Experiment gives ZnSe (F-43m) a volume of 22.76 Å³/atom (diffraction). zincblende ZnSe was studied in SCAN, where its cell volume per atom equals 22.5 A^3/atom.